Simulation summary

crystal	space group	case	method	result	experimental value
HfMoSi2C4	P3m1	-	DFT (PBE)	a 3.236 Å; unit-cell edge length c 11.02 Å	-
CoO₂Pd delafossite	-	-	DFT (PBE)	a 2.861 Å; unit-cell edge length c 17.85 Å; density 7.769 g/cm3; ⟨d_NN⟩ 1.937 Å; minimum atomic pair distance r_min 1.912 Å	a = 2.831, c = 17.746 Å (delafossite 3R, hexagonal setting, powder X-ray diffraction)
Sn4S5Se3	P3m1	Sb substituting for Sn (site 2 of 4), 1 in 12	PBE+D3(BJ)	a 3.734 Å; unit-cell edge length c 23.58 Å; mean dopant–neighbour distance over the 6 closest atoms 2.655 Å; volume change per atom -0.030 %	-
cesium tin selenide (Cs₂SnSe₃)	C2/m	-	r2SCAN meta-GGA	a 14.89 Å; length of lattice vector b 7.582 Å; unit-cell edge length c 10.68 Å; β angle of the conventional unit cell 124.8 degrees	a = 14.634, b = 7.472 Å (crystal structure determination, on the paper's own axes)